According to DFT (PBEsol), HfZr2MoN4 [I4/mmm] has a cell volume per atom of 11.2 Å^3/atom. According to SCAN, Ni2GeSi [Pmn21] has a cell volume per atom of 12.4 Å^3/atom. At the DFT (PBEsol) level, MgHg3S3Te [Pmn21] shows a cell volume per atom of 26.7 Å^3/atom. At the hybrid DFT (HSE06) level, geikielite (MgTiO3) [R-3] shows a cell volume per atom of 10.2 Å^3/atom. As measured, it has a volume of 10.26 Å³/atom (diffraction). According to DFT (LDA), CaC2 [P42/mnm] has a cell volume per atom of 16.1 Å^3/atom. Experimentally, CaC2 (P-1) has a volume of 16.32 Å³/atom (diffraction). According to PET-OMAD-S (machine-learned potential), AuCu [P-6m2] has a cell volume per atom of 14.5 Å^3/atom. In the lab, AuCu (P4/mmm) shows a volume of 14.39 Å³/atom (diffraction). According to DFT (PBEsol), GeSi5 [I-4m2] (uniaxial strain ε = -2.4% along [001]) has a cell volume per atom of 20.2 Å^3/atom. According to PET-MAD-S 1.6 (machine-learned potential), CsScCdF6 [P312] has a cell volume per atom of 20.3 Å^3/atom. At the DFT (LDA) level, Rb2TeF4Br2 [I4/mmm] shows a cell volume per atom of 25.6 Å^3/atom. At the PET-MAD-S 1.6 (machine-learned potential) level, GaB5P6 [P31m] shows a cell volume per atom of 12.9 Å^3/atom. At the PET-MAD-S 1.6 (machine-learned potential) level, MgZnTe2 [P-4m2] (uniaxial strain ε = -2.4% along [001]) shows a cell volume per atom of 30.8 Å^3/atom. According to DFT (LDA), In2GaAl2Sb5 [R3m] (at 1 GPa) has a cell volume per atom of 29.8 Å^3/atom.